Crystal; Space group; Case; measured; Method; Remark; Result
Zn7S3Te2Se2; Imm2; -; -; Stillinger-Weber (force field); -; "G_Hill 34.50 GPa; VRH Young's modulus 91.52 GPa; maximum phonon frequency at Γ (simulation cell) 448.8 cm⁻¹; ΔE_mix vs. Imm2 Zn7S3Te4 and Imm2 Zn7S3Se4 9.587 meV atom⁻¹; ν_VRH 0.327; polycrystalline longitudinal sound velocity 5.209 km s⁻¹"
CdZn3S4 (cadmium zinc sulfide); Cm, no. 8; (010) surface, film 7.7 angstroms in thickness; Cd0.25Zn0.75S (alloy, P63mc): band gap 3.2 eV (film, optical absorption); GAM; -; theoretical E_gap 2.70 eV
beta-AgAlO2; -; -; band gap 2.8 eV (powder); HSE06 hybrid DFT; -; "theoretical largest eigenvalue gap in the neighborhood of the Fermi level 2.396 eV; theoretical highest occupied to lowest unoccupied eigenvalue gap 2.396 eV"
TaWO4 (tantalum tungsten oxide); Cm, no. 8; isolated sheet, 2 layers thick; -; HISS; -; density of states N(E) averaged over approximately EF ± 0.2 eV 0.126 states/eV per atom
CCr2La2Si2(100) slab; I4/mmm, no. 139; film 7.9 angstroms in thickness; -; GGA-PBEsol; -; total magnetic moment per atom 0.34 Bohr magnetons per atom
RuPtAl4; R-3m; Si substituting for Al (4-fold site), 1 in 16; -; DFT-LDA; -; density of states N(E) averaged over approximately EF ± 0.4 eV 0.430 states/eV per atom
Fr2PtI6 (francium platinum iodide); -; (111)-oriented film, ca. 13 Å thick, in the ordered crystal's own setting, outermost Fr sites occupied by Rb; -; HSE06 hybrid DFT; -; IP 6.15 eV
In2S3; -; As substituting for S (site 3 of 3) in a sheet, 1 in 12; -; vdW-DF2; -; "theoretical largest eigenvalue gap in the neighborhood of the Fermi level 0.383 eV; theoretical highest occupied to lowest unoccupied eigenvalue gap 0.383 eV"
GaIn4PSb4(010) slab; Cm, no. 8; film 8.9 angstroms in thickness; -; r2SCAN meta-GGA; -; "mean nearest-neighbour distance 2.644 Å; separation of the film's two opposite outermost atomic planes 7.601 Å; shortest interatomic distance d_min 2.527 Å"
RaSrBr4 (radium strontium bromide); R-3m, no. 166; neutral interstitial strontium, supercell size: 24 atoms; -; GGA-PBEsol; doubtful: the moment doesn't fit the electron count, so bands are partly filled on this k-mesh; "total spin magnetic moment of the cell 1.75 μB; highest spin moment of any atom 0.227 μB"
Li2UN2 (lithium uranium nitride); P-3m1, no. 164; (10-11) surface, film 10.5 angstroms in thickness; -; GGA-PBEsol; -; "mean nearest-neighbour distance 2.147 Å; separation of the film's two opposite outermost atomic planes 9.447 Å; shortest interatomic distance d_min 2.073 Å"
InAlN2 (indium aluminum nitride); P3m1, no. 156; neutral aluminum-on-indium antisite, supercell size: 36 atoms; Al0.5In0.5N (alloy, wurtzite, P63mc): optical gap 2.56 eV (film, sputtered on sapphire, degenerate n-type 10^20-10^21 cm-3, Burstein-Moss shifted); HSE06 hybrid DFT; -; "theoretical largest eigenvalue gap in the neighborhood of the Fermi level 2.266 eV; theoretical highest occupied to lowest unoccupied eigenvalue gap 2.266 eV"
ZrTaIr2Si2 (zirconium tantalum iridium silicide); P21/m, no. 11; substitutional aluminum on the silicon site (9-fold site), 1 out of 8; -; HSEsol; -; density of states N(E) averaged over approximately EF ± 0.4 eV 0.370 states/eV per atom
Nb3Cu2; I4/mmm; Hf substituting for Nb (next to 2 Cu and 12 Nb), 1 in 15; -; MACE-MPA-0 (machine-learned potential); -; substitution energy 0.45 eV
wurtzite-stannite CdCu2Se4Si; -; substitutional tellurium on the copper site, 1 out of 8; -; r2SCAN+D3(BJ); doubtful: it includes the strain energy of another functional's geometry; substitution energy 2.29 eV
Ti4IrCo; P4/mmm; (101) surface, 11.5 Å film; -; BLYP; -; "density of states N(E) averaged over approximately EF ± 0.2 eV 0.954 states/eV per atom; near-EF spin polarization -0.18 %; highest spin moment of any atom 0.134 μB"
Ti-Nb-Mo compound TiNbMo6; Amm2, no. 38; neutral interstitial hydrogen atom, supercell size: 32 atoms; -; r2SCAN meta-GGA; -; density of states N(E) averaged over approximately EF ± 0.4 eV 0.571 states/eV per atom
HfSn3S4Se4; Cm; sheet, 2 layers; -; HSE06+D3; -; energy of cleavage 0.22 J m-2
Al3N2As; P3m1; -; -; GGA-PBEsol; -; density of states N(E) averaged over approximately EF ± 0.4 eV 0.162 states/eV per atom
AsGaInN(11-20) slab; R3m, no. 160; film 5.6 angstroms in thickness; -; HISS; doubtful: it includes the strain energy of another functional's geometry; surface energy per unit area 0.47 J m-2
Zr2TiN2 (zirconium titanium nitride); C2/m, no. 12; (010) surface, film 4.6 angstroms in thickness; -; r2SCAN meta-GGA; -; "mean nearest-neighbour distance 2.102 Å; separation of the film's two opposite outermost atomic planes 2.510 Å; shortest interatomic distance d_min 2.037 Å"
InGa5Al2N8 (indium gallium aluminum nitride); P-42m, no. 111; substitutional tin on the gallium site (site 1 of 2), 1 out of 10; -; r2SCAN meta-GGA; -; "unit cell dimension a 4.575 Å; c-axis length 9.114 Å; mean dopant-site bond length (CN = 4) 2.091 Å; relative variation of the volume per atom 2.850 %"
AgIn6Au5Sn3; P1; neutral Au-on-In antisite (site 5 of 6), 30-atom cell, from the pure elements; -; r2SCAN meta-GGA; -; formation energy 0.63 eV
AlGa7Se5Te3; P3m1, no. 156; -; -; r2SCAN+D3(BJ); -; enthalpy of formation -0.57 eV/atom